DFT results

CsRuNb2S3 (space group Pm); r²SCAN+rVV10; volume: 23.9 Å³/atom
CsVO3 (space group Pbcm); PBE; volume: 22.9 Å³/atom; vs experiment: volume 19.11 Å³/atom (diffraction)
MnPCl7 (space group P63); r²SCAN+U; volume: 27.9 Å³/atom
LaMnGeH (space group P4/nmm); r2SCAN; volume: 17.7 Å³/atom
Li3AsO4 (space group Pmn21); HSE06; volume: 10.4 Å³/atom
LaAcFe2O6 (space group R-3); r²SCAN+U; volume: 12.4 Å³/atom
Mg3Sc2Si3O12 (space group Pnma); r2SCAN; volume: 11.2 Å³/atom
Cr2O(PO4) (space group C2/c); r²SCAN+U; volume: 11.2 Å³/atom
CaPdSn2 (space group Cmcm); PBE; volume: 23.8 Å³/atom
Ra2BaTeO6 (space group C2/m); r2SCAN; volume: 17.6 Å³/atom
LiZrNi2H6 (space group P4/mmm); PBEsol; volume: 7.3 Å³/atom
LuMgCu (space group P-62m), no spin; r2SCAN; volume: 20.1 Å³/atom
In2HfI6 (space group P21/c); r²SCAN+rVV10; volume: 38.9 Å³/atom
BaZnSn2Se6 (space group P1); r²SCAN+rVV10; volume: 28.7 Å³/atom
LiTiAu2Sn2 (space group I-42d); r2SCAN; volume: 21.0 Å³/atom
Li3Cr2O5 (space group P1); r²SCAN+U; volume: 8.5 Å³/atom
BaMoO3Br2 (space group P3m1); r²SCAN+rVV10; volume: 27.9 Å³/atom
ScCoB2 (space group Pnma); PBE; volume: 10.1 Å³/atom
Fe2Be2Si (space group I4/mmm), no spin; r2SCAN; volume: 9.2 Å³/atom
Sr3NiInO6 (space group R-3c); r2SCAN; volume: 13.5 Å³/atom
Fe2(TeO3)3 (space group P63/m); r²SCAN+U; volume: 15.4 Å³/atom
CrN2 (space group P63/mmc); PBE; volume: 7.9 Å³/atom
Pb2HfTiO6 (space group P4mm); r²SCANh; volume: 13.5 Å³/atom
Li4Fe3VO8 (space group Cmm2); r²SCAN+U; volume: 8.9 Å³/atom